Calculated properties

ZnS (No. 186), initially P63mc, polymorph 1 by DFT-PBEsol -> computed min. direct gap 2.095 eV [experimental value: ZnS (sphalerite, F-43m): band gap = 3.6 eV (at Γ)]
Sn2Ge2S7Se (P3m1) by DFT-HSE06 -> computed min. direct gap 1.215 eV
Mg6S3Te2Se (No. 157), +1% (0001) biaxial strain, out-of-plane dimension fixed by vdW-DF-C09 -> computed min. direct gap 1.964 eV
Li2WO4 (Fd-3m), +2.4% biaxial strain in the (001) plane by GLLB-SC -> computed min. direct gap 7.109 eV
chalcopyrite ZnSnP2 (I-42d) by PBE+D3(BJ) -> computed min. direct gap 0.901 eV [experimental value: band gap = 1.66 eV (chalcopyrite, at Γ)]
ordered Sn0.2Si0.8C (No. 156), (0001)-plane biaxial strain: -1.2% by WC -> computed min. direct gap 2.100 eV
ordered Ga0.75Al0.25P (No. 38) by PBE0@PBE -> computed min. direct gap 2.916 eV
ordered Mg0.5Zn0.5O (No. 26), under uniaxial strain of -1.6% in the [100] direction by HSE06@PBE -> computed min. direct gap 3.870 eV [experimental value: Mg0.5Zn0.5O (alloy, P63mc): band gap = 4.5 eV (film)]